First-principles data

[r2SCAN] monoclinic Pu₂Si₂O₇ (C2/m): net magnetic moment μ = 0.00 μ_B/atom
[HSE06] tetragonal Sr₃As₂ (strontium arsenide) (I4̄2d): calculated band gap Eg = 0.48 eV
[r2SCAN] orthorhombic Fe-Ir-Pt compound Fe₂IrPt₂ (Immm): largest sphere-integrated spin magnetic moment = 3.33 μB
[r2SCAN] tetragonal Zr-Pd-In compound ZrPd₁₂In₃ (P4/mmm): unscreened Drude ħω_p = 3.64 eV, smallest eigenvalue of the unscreened plasma frequency tensor = 2.35 eV, Q_LSP (−ε′/ε″) at 633 nm = 0.11, solar absorptance at zero transmittance = 39 %, visible light transmittance of a 10 nm film = 16 %, hyperbolic bandwidth = 0.00 eV
[r2SCAN shifted to the HSE06 gap] NdTaO4 (P2/c): long-wavelength refractive index = 2.04, high-frequency dielectric constant ε∞ = 4.14, RI at 589 nm = 2.07, long-wavelength birefringence = 0.122, birefringence value (Δn) at λ = 589 nm = 0.133, Abbe value = 42 [lab value: NdTaO4 (M-type fergusonite, I2/a, C2/c): electronic permittivity = 4.57 (ceramic, 300 K, infrared reflectivity fit)]
[r2SCAN] hexagonal Zr₄InSiC₂ (P6̄m2): ħω_p = 3.64 eV, rms Fermi velocity ⟨v_F²⟩^(1/2) = 5.10 ×10⁵ m/s, ρ·λ = 19.6 ×10⁻¹⁶ Ω m², lowest Drude plasma frequency = 2.77 eV, highest plasma frequency ωp in any direction = 4.00 eV, product of resistivity and electron mean free path along the most favourable axis = 16.8 ×10⁻¹⁶ Ω m²
[r2SCAN+rVV10] monoclinic NaSrPS₄ (P2₁/m): Sr quadrupolar coupling constant CQ (absolute value) = 24.7 MHz, maximum strontium nuclear quadrupole resonance (NQR) frequency = 4.02 MHz, phosphorus electric field gradient (Vzz) = 0.53 ×10²¹ V/m², quadrupole asymmetry parameter for phosphorus = 0.55
[r2SCAN+U] rhombohedral CsNa₂CeBr₆ (cesium sodium cerium bromide) (R3): electron DOS effective mass = 37 m0, NC (300 K) = 5.6e+21 cm^-3, CB1–CB2 separation within the CBM spin channel = 0.00 eV, separation between the spin-up and spin-down conduction band minima = 0.86 eV, hole DOS effective mass = 22 m0, VB effective density of states at room temperature = 2.6e+21 cm^-3
[r2SCAN] hexagonal RbMg(CO₃)F (P6̄2m): elastic tensor component C11 = 141 GPa, elastic tensor component C12 = 62.8 GPa, elastic tensor component C13 = 33.2 GPa, elastic tensor component C33 = 110 GPa, elastic tensor component C44 = 20.4 GPa
[r2SCAN] tetragonal Mg-In-Ga compound MgIn₂Ga₂ (P4/mbm): average volume per atom = 22.0 A^3/atom
[r2SCAN+rVV10] orthorhombic TeS₇Cl₂ (Pnma): effective hole mass parallel to a = 1.4 m0, effective hole mass along the crystallographic c axis = 3.3 m0, hole effective mass along the b axis = 4.1 m0
[r2SCAN+rVV10] triclinic CrNb₂Te₆ (chromium niobium telluride) (P1̄): average volume per atom = 27.6 A^3/atom
[r2SCAN] monoclinic FeAuSb₄ (iron gold antimonide) (P2₁/c), Sb-121 Moessbauer spectrometry: mean IS (vs. InSb) = -1.06 mm/s
[r2SCAN+U] tetragonal SrCoF₄ (strontium cobalt fluoride) (I4/mcm): average volume per atom = 14.2 A^3/atom
[r2SCAN] hexagonal Y-Ir-Au-Zn compound Y₃IrAu₂Zn₃ (P6̄2m): average Bader volume of Y = 15.6 Å3, average Bader volume of Ir = 25.8 Å3, average Bader volume of Au = 29.8 Å3, average Bader volume of Zn = 16.6 Å3
[r2SCAN shifted to the HSE06 gap] orthorhombic Li₇B₁₈Cl (Amm2): calculated onset–gap separation (E_onset − E_gap) = 0.90 eV, direct absorption edge (α = 10 μm⁻¹) = 3.78 eV, direct absorption coefficient at 589 nm = 0.00 per μm, theoretical maximum power conversion efficiency of a 0.5 μm thick solar cell from direct absorption = 4.8 %
[r2SCAN+U] orthorhombic SrCa₃Mn₃TiO₁₂ (Amm2): electron effective mass m* = 0.43 m0
[r2SCAN+U shifted to the HSE06 gap] Li4FeRuO6 (C2): index of refraction at 589 nm for light polarized perpendicular to the ab-plane = 2.32, refractive index n along [010] at λ = 589 nm = 2.58, RI at 589 nm (along a) = 2.63
[r2SCAN+rVV10] HgCdAsBr (Pmma): mean Bader effective charge QB of Hg = 0.21 e, mean Bader effective charge QB of Cd = 0.76 e, mean Bader effective charge QB of As = -0.36 e, mean Bader effective charge QB of Br = -0.60 e
[HSE06] rhombohedral K₄HgAs₂ (potassium mercury arsenide) (R3̄m): calculated band gap Eg = 1.42 eV
[r2SCAN+rVV10] C4H17B11 (P21/m): VB1–VB2 splitting = 0.14 eV
[r2SCAN+rVV10] orthorhombic Fr₂KH₃ (francium potassium hydride) (Immm): electron DOS effective mass = 0.75 m0, NC (300 K) = 1.6e+19 cm^-3, energy of the next conduction band above the lowest one = 0.69 eV, hole effective mass = 0.86 m0, hole DOS effective mass = 1.4 m0, VB effective density of states at room temperature = 4.3e+19 cm^-3
[r2SCAN] Ni₃In₂S₂ shandite: wavelength of the dip in reflectivity = 420 nm, reflectance at the dip = 36 %
[r2SCAN+U] orthorhombic MnAlF₅ (manganese aluminum fluoride) (Cmcm): hole effective mass along the b axis = 12 m0
[r2SCAN] orthorhombic LiO₂ (lithium oxide) (Pbca): average volume per atom = 9.6 A^3/atom [lab value: LiO2 (Fm-3m): volume = 8.59 Å³/atom (diffraction)]
[r2SCAN] Li3Y2ScS6 (C2/m): average Bader volume of Li = 3.9 Å3, average Bader volume of Y = 14.0 Å3, average Bader volume of Sc = 10.2 Å3, average Bader volume of S = 31.0 Å3
[r2SCAN+U] K2CuCoCl6 (P-1): shortest Cu–Cl distance = 2.29 Å, shortest Co–Cl distance = 2.36 Å, shortest K–Cl distance = 3.22 Å
[r2SCAN+rVV10] C8H5BrO3 (P21/c): electron effective mass along the b axis = 3.9 m0, electron effective mass at 35° from the normal to the bc plane = 23 m0, conduction-band effective mass at 20° from [101̄] = 41 m0
[r2SCAN] Li2Hg2IrO6 (C2/m): mean Bader effective charge QB of Li = 0.90 e, mean Bader effective charge QB of Hg = 0.93 e, mean Bader effective charge QB of Ir = 2.25 e, mean Bader effective charge QB of O = -0.99 e
[r2SCAN+rVV10] rhombohedral Na₄Ce₃MnSe₈ (sodium cerium manganese selenide) (R3̄m): spin polarization P of the electric current = 100 %
[r2SCAN+U shifted to the HSE06 gap] orthorhombic Ca₃Mn₂O₇ (Cmc2₁): RI at 589 nm (along a) = 2.46, refractive index n along [010] at λ = 589 nm = 2.54, c-axis refractive index at 589 nm = 2.53
[r2SCAN+U] orthorhombic NaNiF₃ (sodium nickel fluoride) (Cmcm): B/G ratio = 2.16, longitudinal wave speed cL = 5.45 km/s, vt = 2.92 km/s, Debye-averaged speed of sound = 3.26 km/s, Debye temp. = 436 K, glass limit of κ_lat = 1.3 W/(m K)